1. MgSc2Fe (space group P4/mmm, No. 123), +2% biaxial strain in the (001) plane: DFT (PBEsol) (remark: doubtful) mean Fermi speed 3.092 10⁵ m/s, E_strained − E_unstrained 6.860 meV/atom
2. spinel zinc gallate (space group Fd-3m, No. 227): vdW-DF3-opt1 hole effective mass m_h* harmonically averaged over directions 1.652 mₑ
3. chalcopyrite cadmium tin arsenide, +1.5% biaxial strain in the (001) plane: r2SCAN meta-GGA E_strained − E_unstrained 2.484 meV/atom, average in-plane normal stress (+ tensile, − compressive) 0.986 GPa
4. Ti4O5 (space group I4/m, No. 87), +1% biaxial strain in the (001) plane: HSE12s volume 10.0 Å^3/atom
5. tetragonal strontium disilicide: r2SCAN meta-GGA formation energy -0.42 eV/atom [observed: formation enthalpy -120.9 kJ/mol, or -0.4177 eV/atom (298 K, Knudsen effusion mass spectrometry and weight loss)]
6. Ba3CdO4 (space group Cmmm, No. 65): MACE-MPA-0 (machine-learned potential) (remark: without LO-TO splitting) highest phonon wavenumber at q = 0 (without LO–TO splitting) 401 cm-1
7. Cs3O4F (space group I4/mmm, No. 139), on the lattice of Rb3O4F: WC calculated electronic band gap 0.00 eV
8. manganese ditelluride (space group Fd-3m, No. 227): r2SCAN meta-GGA density of states N(E) averaged over approximately E_F ± 0.4 eV 0.400 states/eV per atom, maximum atom-resolved spin moment 3.623 μ_B [observed: MnTe2 (cubic, Pa-3): ordered moment 5 μB (for Mn, 4.2 K)]
9. Pt2S2SeTe (space group P21/m, No. 11): rev-vdW-DF2 volume 20.8 Å^3/atom
10. La2Pd3PtAgGa3 (space group Cm, No. 8), -1% biaxial strain in the (001) plane: DFT (PBEsol) density of states N(E) averaged over approximately E_F ± 0.4 eV 0.526 states/eV per atom, E_strained − E_unstrained 0.612 meV/atom, average in-plane normal stress (+ tensile, − compressive) -0.768 GPa
11. LaMn2Si2N (space group Cmmm, No. 65), -0.5% uniaxial strain along [100]: r2SCAN meta-GGA net spin moment 0.00 μ_B/atom
12. Zn4Sn3SiP8 (space group C2, No. 5): HSE06 hybrid DFT volume 21.8 Å^3/atom